crystal  symmetry  case  theory  remark  result  measured
PdCuAl4  #123  -  PET-OMat-S (machine-learned potential)  -  shear modulus (Hill average) 45.04 GPa; Young's modulus (Hill average) 117.3 GPa; elastic constant C11 176.6 GPa; elastic constant C12 30.65 GPa; elastic constant C13 79.00 GPa; elastic constant C33 164.1 GPa  -
GeSi7  #38  +1% [001] uniaxial strain  GGA-PBEsol  -  volume 20.5 Å³ per atom  -
β-Si3N4  -  -1.6% [0001] uniaxial strain  SevenNet-l3i5 (machine-learned potential)  -  energy relative to the unstrained cell 4.038 meV/atom; uniaxial stress, positive in tension -7.703 GPa  -
TiSi  #65  +3% (010) biaxial strain  GGA-PBEsol  doubtful  energy relative to the unstrained cell 11.49 meV/atom  -
LiRuCd2  #225  -  GGA-PBE  -  Poisson's ratio (Hill average) 0.337  -
InGaAlAs3  #8  -  MACE-MPA-0 (machine-learned potential)  -  shear modulus (Hill average) 26.53 GPa; Young's modulus (Hill average) 69.66 GPa; Poisson's ratio (Hill average) 0.313; Vickers hardness (empirical estimate) 4.006 GPa; longitudinal speed of sound in a polycrystal 4.530 km/s; transverse speed of sound in a polycrystal 2.364 km/s  -
LiAg3O2  #72  +0.75% (001) biaxial strain  GGA-PBEsol  -  volume 13.8 Å³ per atom  unstrained LiAg3O2 (Ibam): volume = 14.10 Å³/atom (diffraction)
Sn6O  #163  -  GFN1-xTB (tight binding)  -  lowest optical phonon at the zone centre (negative if imaginary) 74.83 cm⁻¹  -
CsBa2AsBr2  #187  -  GGA-PBEsol  -  volume 39.8 Å³ per atom  -
Na3TaNb2O9  Cmmm  -  SevenNet-0 (machine-learned potential)  without LO-TO splitting  highest zone-center phonon frequency 883 cm⁻¹  -
HfMoCN  P3m1  -2% biaxial strain in the (0001) plane  PET-OMat-S (machine-learned potential)  -  volume 10.9 Å³ per atom  -
cotunnite (PbCl2)  #62  +4.5% biaxial strain in (001), no Poisson relaxation  r²SCAN  -  energy relative to the unstrained cell 18.67 meV/atom; mean in-plane stress, positive in tension 2.402 GPa  -
Cs4ZrSnI12  #166  -  GGA-PBEsol  doubtful: it includes the strain energy of another functional's geometry  formation energy -1.30 eV per atom  -
wurtzite GaAs  -  -  GGA-PBE  -  shear modulus (Hill average) 39.90 GPa; Young's modulus (Hill average) 98.00 GPa; energy relative to the zinc blende structure 11.31 meV/atom  GaAs (F-43m): Young's modulus = 119 GPa (single crystal); GaAs (zincblende, F-43m): shear modulus = 48.8 GPa (isotropic polycrystal average)
Li2TaNbP2Cl2  #187  -  r²SCAN+D3(BJ)+SOC  doubtful: it includes the strain energy of another functional's geometry  formation energy -0.78 eV per atom  -
Ta2B  #164  in the Ta2C lattice  GGA-PBEsol  -  resistivity times mean free path, ρλ (in the basal plane) 7.739 10⁻¹⁶ Ω m²; resistivity times mean free path, ρλ (along c) 12.63 10⁻¹⁶ Ω m²  -